DFT results

We ran PBE on rock-salt RbBr (Fm-3m) (remark: without LO-TO splitting) and found that its highest Γ-point phonon frequency is 76 cm⁻¹. As measured, RbBr (Fm-3m) has a highest zone-centre phonon of 88 cm⁻¹ (film, far-infrared transmission). When rocksalt calcium telluride (#225) is calculated with PBE+D3 (remark: without LO-TO splitting), the highest Γ-point phonon frequency is 158 cm⁻¹. We ran PET-MAD-S 1.6+D3(BJ) (machine-learned potential) on Sn3Si3N8 (P-6) (remark: without LO-TO splitting) and found that its highest Γ-point phonon frequency is 972 cm⁻¹. We ran PET-OMat-S (machine-learned potential) on Tl$_2$CrMnCl$_6$ (#123) (remark: without LO-TO splitting) and found that its highest Γ-point phonon frequency is 246 cm⁻¹. We ran PET-OMat-S (machine-learned potential) on YBiSc8Ga2N12 (C2/m) (remark: without LO-TO splitting) and found that its highest Γ-point phonon frequency is 641 cm⁻¹. We ran GFN1-xTB (tight binding) on Mo$_3$AgS$_3$ (#176) (remark: without LO-TO splitting) and found that its highest Γ-point phonon frequency is 242 cm⁻¹. We ran PET-MAD-S 1.6 (machine-learned potential) on PbHfSb$_2$S$_2$ (#99) (remark: without LO-TO splitting) and found that its highest Γ-point phonon frequency is 279 cm⁻¹. When InScSe$_3$ (#194) is calculated with LDA (remark: without LO-TO splitting), the highest Γ-point phonon frequency is 322 cm⁻¹. When Zr$_2$Ni$_8$AgGa (#160) is calculated with SevenNet-l3i5 (machine-learned potential) (remark: without LO-TO splitting), the highest Γ-point phonon frequency is 335 cm⁻¹. When ScTiIr$_6$B (#216) is calculated with MACE-MPA-0 (machine-learned potential) (remark: without LO-TO splitting), the highest Γ-point phonon frequency is 678 cm⁻¹. When Sc$_3$Ge$_2$Cl (#164) is calculated with PET-OMAD-S (machine-learned potential) (remark: without LO-TO splitting), the highest Γ-point phonon frequency is 271 cm⁻¹. We ran PET-OMat-S (machine-learned potential) on Hf2N2S (P63/mmc) (remark: without LO-TO splitting) and found that its highest Γ-point phonon frequency is 615 cm⁻¹. When LiBiO3 (R-3) (on the lattice of LiNbO3) is calculated with PBEsol (remark: without LO-TO splitting), the highest Γ-point phonon frequency is 607 cm⁻¹. When In5Al3P4As4 (Cm) is calculated with PBEsol (remark: without LO-TO splitting), the highest Γ-point phonon frequency is 402 cm⁻¹. When ordered Sn$_{0.5}$Ge$_{0.5}$S (#31) is calculated with LDA (remark: without LO-TO splitting), the highest Γ-point phonon frequency is 304 cm⁻¹. We ran PBEsol on Ga$_2$AlAs$_3$ (#44) (remark: without LO-TO splitting) and found that its highest Γ-point phonon frequency is 356 cm⁻¹. When TiWO$_4$ (#65) is calculated with PBE (remark: without LO-TO splitting), the highest Γ-point phonon frequency is 655 cm⁻¹. When cadmium fluoride (#225) (with the lattice vectors of HgF$_2$) is calculated with PBE (remark: without LO-TO splitting), the highest Γ-point phonon frequency is 242 cm⁻¹. As measured, unstrained CdF2 (Fm-3m) has a highest zone-centre phonon of 315 cm⁻¹ (300 K, Raman scattering). When B2 nickel monoaluminide is calculated with PBEsol (remark: without LO-TO splitting), the highest Γ-point phonon frequency is 304 cm⁻¹. We ran EAM (force field) on W$_3$Ag (#166) (remark: without LO-TO splitting) and found that its highest Γ-point phonon frequency is 228 cm⁻¹. When ordered InSe$_{0.5}$S$_{0.5}$ (#160) (+0.75% uniaxial strain parallel to [0001]) is calculated with LDA (remark: without LO-TO splitting), the highest Γ-point phonon frequency is 272 cm⁻¹. When Zn$_2$PCl (#156) is calculated with MACE-MPA-0+D3(BJ) (machine-learned potential) (remark: without LO-TO splitting), the highest Γ-point phonon frequency is 365 cm⁻¹. When Sc3In2N5 (I4/mmm) is calculated with PET-OMAD-S (machine-learned potential) (remark: without LO-TO splitting), the highest Γ-point phonon frequency is 617 cm⁻¹. When KMnCO3F (P-6m2) is calculated with PET-OMat-S (machine-learned potential) (remark: not the ground state; without LO-TO splitting), the highest Γ-point phonon frequency is 1449 cm⁻¹.